Simulation summary

In experiments on unstrained CuO (C2/c), the density is 6.48 g/cm³.
Task: estimate the r2SCAN result for CuO (Cmce) (-0.5% uniaxial strain along [100]).
Answer: unit-cell parameter a 3.872 angstrom, b-axis lattice constant 5.424 angstrom, lattice parameter c 7.834 angstrom, density 6.422 g/cm3, average nearest-neighbor distance ⟨dNN⟩ 1.948 angstrom and minimum first-shell distance around O 1.948 angstrom

Task: estimate the r2SCAN result for Mo10B4AsP (I422).
Answer: cell volume per atom 13 Å³ per atom

Experiment gives unstrained CaB6 (cubic hexaboride, Pm-3m) a band gap of 1.15 eV (single crystal, ARPES combined with RIXS and x-ray absorption).
Task: estimate the PBEsol result for CaB6 (Pm-3m) (on the lattice of BaB6).
Answer: theoretical VBM–CBM gap 0.0 eV

Task: estimate the r2SCAN result for Zr2NiGeSi (C2/m) (under biaxial strain of -2.4% in the (001) plane).
Answer: distance from nickel to the furthest atom in its first coordination sphere 2.439 angstrom and out-of-plane strain ε⊥ for the (001) orientation 1.925 %